Computed values

With HSEsol, we obtain for cubic perovskite SrRuO3 (remark: doubtful) a largest atomic spin magnetic moment of 1.228 Bohr magnetons. In the lab, SrRuO3 (Pnma) shows an ordered moment of 1.4 μB (for Ru, neutron powder diffraction).
Calculations on CrTaO4 (Cmmm, orthorhombic) (-2% biaxial strain in the (001) plane) with DFT-r2SCAN yield a largest atomic spin magnetic moment of 2.854 Bohr magnetons.
With DFT-PBE, we obtain for Ni2Cu9In9 (P2/m, monoclinic) a largest atomic spin magnetic moment of 0.000 Bohr magnetons.
Calculations on MoTiTe4 (P4/mmm) (-1.5% biaxial strain in the (001) plane) with DFT-HSE06 yield a largest atomic spin magnetic moment of 1.829 Bohr magnetons.
Calculations on Ba5CoCr4O14 (P-3m1, trigonal) with PBE+U yield a largest atomic spin magnetic moment of 2.850 Bohr magnetons.
With PBE+U, we obtain for CaGdNi8B2 (P6/mmm) a largest atomic spin magnetic moment of 6.890 Bohr magnetons.
Calculations on a nanosheet of Mn2AsPO6 with HSE03 (remark: not the ground state) yield a largest atomic spin magnetic moment of 4.554 Bohr magnetons.
With DFT-HSE06, we obtain for VHI (P63/mmc, hexagonal) a largest atomic spin magnetic moment of 2.641 Bohr magnetons.
With PBE+U, we obtain for EuPtGa4 (P21/m, monoclinic) a largest atomic spin magnetic moment of 6.700 Bohr magnetons.
With DFT-r2SCAN, we obtain for KMnSiO4 (P1, triclinic) a largest atomic spin magnetic moment of 3.650 Bohr magnetons.
With DFT-HSE06, we obtain for Pb2TiRuO6 (I4/m, tetragonal) (+1.6% uniaxial strain along [001]) a largest atomic spin magnetic moment of 1.144 Bohr magnetons.
With DFT-PBEsol, we obtain for Bi2FeAlO6 (P4/mmm) (at 6 GPa) (remark: doubtful) a largest atomic spin magnetic moment of 1.820 Bohr magnetons.